compound, space group, theory, remark, magnetization M [μB per atom], experiment
trigonal LiScSeS, "P3m1, no. 156", r2SCAN+rVV10, -, 0.00, -
orthorhombic Ti3GeO, "Cmcm, no. 63", r²SCAN, -, 0.00, -
monoclinic ZrNbTe4, "C2/m, no. 12", r²SCAN, the magnetic order is undecided, 0.00, -
tetragonal TaFe3Ni12, "P4/mmm, no. 123", r²SCAN, the magnetic order is undecided, 0.00, -
Ta3O6N, Cm, r²SCAN, -, 0.00, -
trigonal Sn2Sb2Se5, "P-3m1, no. 164", HSE06+D3, -, 0.00, -
LiHg12, Im-3, r2SCAN+rVV10, -, 0.00, -
211 MAX phase Zr2AlC, -, r²SCAN, -, 0.00, -
tetragonal YFe2Ge2, "I4/mmm, no. 139", r²SCAN, -, 1.06, -
monoclinic PbHg8Zn7O16, "C2/m, no. 12", r2SCANh, -, 0.00, -
monoclinic Li24Nb7MoO32, "Cm, no. 8", r²SCAN, the magnetic order is undecided, 0.02, -
Rb4BiSc(IO3)10, C2, r²SCAN, -, 0.00, -
delafossite CuFeO2, "R-3m, no. 166", r²SCAN, -, 0.00, "saturation moment per atom = 1.25 μB (delafossite, rhombohedral, powder, in a saturating field, 8 K, pulsed-field magnetization)"
triclinic La16CdNi7Ir8O48, "P-1, no. 2", r2SCAN+U, the magnetic order is undecided, 0.00, -
monoclinic Sr7Mg16HgP16, "Cm, no. 8", r2SCANh, -, 0.00, -
BaCdAl4O8, P-31m, HSE06, -, 0.00, -